Computed values

At the SevenNet-0 (machine-learned potential) level, PbCdSTe (Cm) shows a volume per atom of 27.5 Å³ per atom. At the PBEsol level, Ba4ZrO6 (R-3c) shows a volume per atom of 18.0 Å³ per atom. According to r²SCAN, Sn₃GeS₆Se₂ (P1) has a volume per atom of 28.8 Å³ per atom. According to PBE+D3(BJ), rhombohedral arsenic has a volume per atom of 20.9 Å³ per atom. Experiment gives As (R-3m) a volume of 21.53 Å³/atom (diffraction). At the SevenNet-0 (machine-learned potential) level, Ag₂TaSbO₆ (R-3) shows a volume per atom of 12.4 Å³ per atom. According to PET-OMat-S (machine-learned potential), MgTe3 (P-421m) has a volume per atom of 35.5 Å³ per atom. At the PBE level, KNaAl2Te4 (I422) shows a volume per atom of 31.8 Å³ per atom. According to PBEsol, ScInN₂ (P2/m) has a volume per atom of 11.9 Å³ per atom.